DFT results

Ru₂WGa in #123 was studied in r2SCAN meta-GGA, where its V/N equals 14.1 Å³ per atom. MnIn2GaO6 in P1 was studied in r²SCAN+U, where its V/N equals 11.2 Å³ per atom. Within r²SCAN+rVV10, C₉H₁₁ClN₄ in #2 is found to have a V/N of 9.7 Å³ per atom. Within r²SCAN+rVV10, BaEuAg₂As₂ in #164 is found to have a V/N of 25.2 Å³ per atom. Within r2SCAN meta-GGA, TiTaNbIr in F-43m is found to have a V/N of 16.1 Å³ per atom. Cu3Al2Se6 in I-42d was studied in r2SCAN meta-GGA, where its V/N equals 22.2 Å³ per atom. C₁₃H₁₃BrF₃NO₅ in #2 was studied in r²SCAN+rVV10, where its V/N equals 10.2 Å³ per atom. Li₃NbO₄ in #139 was studied in r2SCAN meta-GGA, where its V/N equals 8.9 Å³ per atom. Experimentally, Li3NbO4 (C2/m) has a volume of 9.48 Å³/atom (300 K, diffraction).